Simulation summary

With SevenNet-0 (machine-learned potential), we obtain for hexagonal MgB$_{2}$ an elastic tensor component C$_{44}$ of 36.02 GPa, a Poisson's ratio (Hill) of 0.286, a v$_{L}$ (polycrystal) of 9.531 km/s, an aggregate shear-wave velocity V$_{S}$ of 5.220 km/s and a Debye temperature Θ$_{D}$ from the average sound velocity of 815.1 K. Experiment gives MgB2 (P6/mmm) a Poisson's ratio of 0.183 (ceramic, resonant ultrasound spectroscopy) and a Debye temperature of 1050 K (fitted between 20 and 50 K, from the heat capacity's T³ term, on a powder).
Calculations on hexagonal-diamond Ge [P6$_{3}$/mmc] with DFT-PBE yield a cell volume per atom of 23.9 Å³/atom. In the lab, Ge (Fd-3m) shows a volume of 22.63 Å³/atom (298 K, diffraction).